Calculated properties

We ran PBE on SrMgF4 [P4/mmm] and found that its calculated electronic band gap is 5.73 eV.

We ran GW (G0W0 from PBE) on Na<sub>3</sub>Cl<sub>2</sub>Br [I4/mmm] (+3% biaxial strain in the (110) plane) and found that its calculated electronic band gap is 7.30 eV.

We ran GW (G0W0 from PBE) on ordered GaTe<sub>0.5</sub>Se<sub>0.5</sub> [P-6m2] (-1.2% biaxial strain in the (0001) plane) and found that its calculated electronic band gap is 1.09 eV. In the lab, GaTe0.5Se0.5 (alloy, monoclinic, C2/m) shows a band gap of 1.8 eV (nanostructure, photoluminescence).

We ran r2SCAN on Co<sub>2</sub>IrPd<sub>2</sub>Si<sub>5</sub> [P4mm] (at 6 GPa) and found that its calculated electronic band gap is 0.00 eV.

We ran HSE06@PBE on Ge<sub>2</sub>Bi<sub>2</sub>Te<sub>5</sub> [Cm] and found that its calculated electronic band gap is 0.41 eV.

We ran GW (G0W0 from PBE) on PbTiO<sub>2</sub>S [P4mm] (at 10 GPa) and found that its calculated electronic band gap is 1.74 eV.

When a nanosheet of HfSnTe₄ is calculated with HSE06, the calculated electronic band gap is 0.00 eV.

When HfO<sub>2</sub> [Pnma] is calculated with GLLB-SC, the calculated electronic band gap is 8.27 eV. In experiments on HfO2 (monoclinic, P21/c), the band gap is 6.0 eV (approximate).